First-principles data

trigonal Cu$_2$ZnPbO$_4$ [P$\bar{3}$m1] | PBE+U | net magnetic moment μ: 0.0 Bohr magnetons per atom
monoclinic Ce$_2$YLuO$_6$ [Pm] | PBE | net magnetic moment μ: 0.2 Bohr magnetons per atom
tetragonal La$_2$CoO$_4$ [I4/mmm], under biaxial strain of +2% in the (110) plane | PBE | net magnetic moment μ: 0.2 Bohr magnetons per atom
tetragonal ZrFe$_4$Al$_8$ [I4/mmm], ↑↓↑↓ spin stacking of (110) planes | LAK | net magnetic moment μ: 0.0 Bohr magnetons per atom
CsCl-type NiMn, sheared by +3% between the [001] and [110] axes | WC | net magnetic moment μ: 2.2 Bohr magnetons per atom
GdYbAl2O6 [P-3m1], at 5 GPa | PBEsol (remark: 4f moments left out) | net magnetic moment μ: 0.7 Bohr magnetons per atom
hexagonal Ni$_3$Cu [P$\bar{6}$m2] | PBEsol | net magnetic moment μ: 0.4 Bohr magnetons per atom
CrGeTe2 [Pnnm], -0.8% biaxial strain in the (001) plane | PBE | net magnetic moment μ: 1.0 Bohr magnetons per atom
rhombohedral ScV$_2$SbO$_6$ [R3] | PBE+U | net magnetic moment μ: 0.0 Bohr magnetons per atom
monoclinic Al$_5$Co$_2$MnPtIr [Pm] | TPSS | net magnetic moment μ: 0.0 Bohr magnetons per atom
orthorhombic CaNi$_4$O$_6$ [Cmcm] | PBE+U | net magnetic moment μ: 0.5 Bohr magnetons per atom
Sr2MnN2F2 [I4/mmm], at 10 GPa | PBEsol | net magnetic moment μ: 0.2 Bohr magnetons per atom
Fe4Pt [I4/mmm] | PBEsol | net magnetic moment μ: 2.2 Bohr magnetons per atom
FeNiB2 [P21/c] | PBEsol | net magnetic moment μ: 0.0 Bohr magnetons per atom
monoclinic KLa$_2$VO$_6$ [C2/m] | r2SCAN | net magnetic moment μ: 0.0 Bohr magnetons per atom
tetragonal Sr$_3$Co$_2$O$_5$F$_2$ [I4/mmm] | r2SCAN | net magnetic moment μ: 0.6 Bohr magnetons per atom
monoclinic TiRuO$_4$ [P2$_1$/c] | r2SCAN | net magnetic moment μ: 0.3 Bohr magnetons per atom
cubic BaSrNiWO$_6$ [F$\bar{4}$3m], ε_[001] = +1.6%, uniaxial | PBE | net magnetic moment μ: 0.2 Bohr magnetons per atom
rhombohedral Bi$_2$RuFeO$_6$ [R3], ε_[0001] = -3%, uniaxial | PBE | net magnetic moment μ: 0.4 Bohr magnetons per atom
cubic Mn$_3$Ga [Pm$\bar{3}$n], ε_[111] = +1%, uniaxial | PBEsol | net magnetic moment μ: 0.2 Bohr magnetons per atom [lab value: unstrained Mn3Ga (tetragonal D0_22, I4/mmm): saturation moment per atom 0.25 μB (approximate value)]
trigonal CoAu$_2$InSb [P3m1] | PBE | net magnetic moment μ: 0.3 Bohr magnetons per atom
orthorhombic Mn$_3$Ru$_3$Ge$_2$ [Amm2] | PBE (remark: doubtful) | net magnetic moment μ: 0.9 Bohr magnetons per atom
orthorhombic VOSe [Cmmm] | PBE | net magnetic moment μ: 0.3 Bohr magnetons per atom
trigonal VWCrN$_3$ [P3m1], fixed TaWCrN$_3$ cell | r²SCAN+rVV10 | net magnetic moment μ: 0.7 Bohr magnetons per atom
FeCoB2 [Pmn21] | LDA | net magnetic moment μ: 0.3 Bohr magnetons per atom
tetragonal FeCoNi$_6$ [P4/mmm] | PBEsol | net magnetic moment μ: 1.0 Bohr magnetons per atom
rhombohedral KCr$_8$O$_{13}$ [R$\bar{3}$] | PBE+U | net magnetic moment μ: 1.0 Bohr magnetons per atom
rhombohedral CoPd [R$\bar{3}$m] | r2SCAN | net magnetic moment μ: 1.1 Bohr magnetons per atom [lab value: CoPd (Fm-3m): saturation moment per atom 1.16 μB (extrapolated to 0 K and infinite field, magnetic induction)]
orthorhombic Cu$_2$MnSn [Ama2], ε_[100] = +0.5%, uniaxial | PBEsol (remark: not the ground state) | net magnetic moment μ: 0.7 Bohr magnetons per atom [lab value: unstrained Cu2MnSn (Fm-3m): saturation moment per atom 1.028 μB (saturation magnetisation)]
Fe3CoNi8 [P2/m], +3% biaxial strain in the (010) plane, other dimensions held | LDA | net magnetic moment μ: 1.2 Bohr magnetons per atom
Mo3ReS6Se2 [P3m1] | PBE+D3(BJ) | net magnetic moment μ: 0.0 Bohr magnetons per atom
CrBi2S2Te2, sheet, +3% biaxial strain in its plane | PBE | net magnetic moment μ: 0.6 Bohr magnetons per atom